Calculated properties

| crystal | symmetry | system | method | result | observed |
|---|---|---|---|---|---|
| Mn₂STe | Pmn2₁ | pressure: 1.5 GPa | PET-OMat-S (machine-learned potential) | frequency of the lowest Γ-point optical mode (negative values denote imaginary frequencies) 33.89 cm-1 | - |
| BaZnOS | P6₃mc | - | r2SCAN+D4 | frequency of the lowest Γ-point optical mode (negative values denote imaginary frequencies) 51.62 cm-1; average ε∞ 4.591; n_avg (long-wavelength limit, mean over directions) 2.143; birefringence n∥ − n⊥ relative to the optic axis -0.200 | - |
| Y₃ScO₆ | R3̄ | -2% axial strain in the [112̄0] direction | PBEsol | frequency of the lowest Γ-point optical mode (negative values denote imaginary frequencies) 104.7 cm-1; average ε∞ 4.197; n_avg (long-wavelength limit, mean over directions) 2.049 | - |
| AgY2 | P4/mmm | - | PBEsol | frequency of the lowest Γ-point optical mode (negative values denote imaginary frequencies) 62.46 cm-1; ρph(300 K) in the ab plane 31.93 micro-ohm cm; phonon-limited resistivity along the c axis at 300 K 114.2 micro-ohm cm; electron-phonon coupling constant λ 0.455; mean free path of electrons at 300 K 3.766 nm | - |
| InBPSb | R3m | - | MACE-MPA-0+D3(BJ) (machine-learned potential) | frequency of the lowest Γ-point optical mode (negative values denote imaginary frequencies) 63.81 cm-1 | - |
| Ag₂CdGeTe₂Se₂ | C2 | - | r2SCAN | frequency of the lowest Γ-point optical mode (negative values denote imaginary frequencies) 28.00 cm-1 | - |
| BiCuSeO | P4/nmm | pressure: 6 GPa | r2SCAN | frequency of the lowest Γ-point optical mode (negative values denote imaginary frequencies) 61.09 cm-1; lattice thermal conductivity at 300 K, averaged over x, y and z 2.559 W/mK; κ_lat ⊥ c at 300 K 3.086 W/mK; lattice thermal conductivity κL along c at 300 K 1.505 W/mK; mean κ_lat of the monoisotopic crystal at T = 300 K 2.562 W/mK | BiCuSeO (P4/nmm): thermal conductivity 0.9 W/(m K) (298 K, total, undoped); BiCuSeO (P4/nmm) at ambient pressure: thermal conductivity 1.3 W/(m K) (polycrystal, 97.5% dense, 295 K, less the electrons' part, laser flash with Debye-model heat capacity), thermal conductivity 0.89 W/(m K) (polycrystal, 90% dense, 300 K, laser flash) |
| HfPdGe₂ | P4/mmm | - | PBEsol | frequency of the lowest Γ-point optical mode (negative values denote imaginary frequencies) 65.34 cm-1 | - |
| Be₂PN₃ | Cmc2₁ | - | PBEsol | frequency of the lowest Γ-point optical mode (negative values denote imaginary frequencies) 315.4 cm-1; average ε∞ 4.676; n_avg (long-wavelength limit, mean over directions) 2.162 | - |
| Hf₂CrN | R3̄m | - | PET-OMat-S (machine-learned potential) | frequency of the lowest Γ-point optical mode (negative values denote imaginary frequencies) 94.15 cm-1 | - |
| hcp Fe | P6₃/mmc | ε_biax = +1.5% in the (112̄0) plane | PBEsol | frequency of the lowest Γ-point optical mode (negative values denote imaginary frequencies) 234.0 cm-1 | - |
| Y₄Ga₂O | I4/mmm | - | HSE06 | frequency of the lowest Γ-point optical mode (negative values denote imaginary frequencies) 53.48 cm-1 | - |
| Ti₄GaB₂S | P6̄m2 | - | PBEsol | frequency of the lowest Γ-point optical mode (negative values denote imaginary frequencies) 104.4 cm-1; ρph(300 K) in the ab plane 36.09 micro-ohm cm; phonon-limited resistivity along the c axis at 300 K 227.8 micro-ohm cm; electron-phonon coupling constant λ 0.710; mean free path of electrons at 300 K 3.501 nm | - |
| BaAg2PtAu | I4mm | - | HSE06 | frequency of the lowest Γ-point optical mode (negative values denote imaginary frequencies) 62.10 cm-1 | - |
| Hg₄SSe₂Te | R3m | - | r2SCAN | frequency of the lowest Γ-point optical mode (negative values denote imaginary frequencies) 15.52 cm-1 | - |
| V₄Co₄SiGe₃ | P4̄3m | pressure: 4 GPa | PBEsol | frequency of the lowest Γ-point optical mode (negative values denote imaginary frequencies) 154.1 cm-1 | - |
| Al₄AsBi₃ | P4̄3m | - | SevenNet-0 (machine-learned potential) | frequency of the lowest Γ-point optical mode (negative values denote imaginary frequencies) 52.98 cm-1 | - |
| Mg2Cd2HgTe5 | R3m | -1.2% biaxial strain in the (0001) plane | HSE06 | frequency of the lowest Γ-point optical mode (negative values denote imaginary frequencies) 19.53 cm-1 | - |
| LaInSe₃ | P2₁/m | - | r2SCAN | frequency of the lowest Γ-point optical mode (negative values denote imaginary frequencies) 37.84 cm-1; average ε∞ 7.522; n_avg (long-wavelength limit, mean over directions) 2.743 | - |
| Mg₃Zn₂Te₅ | I4̄m2 | lattice fixed to that of Cd₃Zn₂Te₅ | HSE06 | frequency of the lowest Γ-point optical mode (negative values denote imaginary frequencies) 36.19 cm-1 | - |
| CdHg3ZnS5 | R3m | at 1 GPa | r2SCAN | frequency of the lowest Γ-point optical mode (negative values denote imaginary frequencies) 16.38 cm-1 | - |
| TiNbCo6 | P4/mmm | - | SevenNet-0 (machine-learned potential) | frequency of the lowest Γ-point optical mode (negative values denote imaginary frequencies) 120.0 cm-1 | - |
| ZnGeS₂ | P3m1 | lattice fixed to that of ZnGeSe₂ | rev-vdW-DF2 | frequency of the lowest Γ-point optical mode (negative values denote imaginary frequencies) 40.54 cm-1 | - |
| PtAgCuAl3 | Pmm2 | - | PBEsol | frequency of the lowest Γ-point optical mode (negative values denote imaginary frequencies) 82.97 cm-1; electron-phonon coupling constant λ 0.433; mean free path of electrons at 300 K 10.41 nm | - |